DFT results

Y5Se6 in C2/m
functional: r2SCAN+rVV10
CIELAB lightness L*: 33
CIELAB a*: 27
b* (CIELAB color): -17
CIELAB chroma C*: 32

Cl1 F3 Ni1 in P1
functional: r2SCAN+U+rVV10
total magnetic moment per atom: 0.00 μB/atom

Br2 Cl2 Mo1 in C2/m
functional: r2SCAN+U+rVV10 shifted to the HSE06 gap
refractive index in the long-wavelength limit: 2.36
electronic part of the relative permittivity (ε_el): 5.56
refractive index at a wavelength of 589 nm: 3.23
Δn(λ → ∞): 0.375
589 nm birefringence: 1.635
threshold energy for direct absorption of 1 per micrometer: 1.42 eV

RbLaTa2O7 in P4/mmm
functional: GW (G0W0@r2SCAN)
theoretical direct band gap: 4.67 eV
quasiparticle weight at the valence band maximum: 0.77
QP renormalization factor Z_CBM: 0.82
theoretical band gap in the presence of spin-orbit coupling: 4.39 eV
theoretical direct band gap with SOC: 4.61 eV
experiment: band gap 3.88 eV (powder, diffuse reflectance)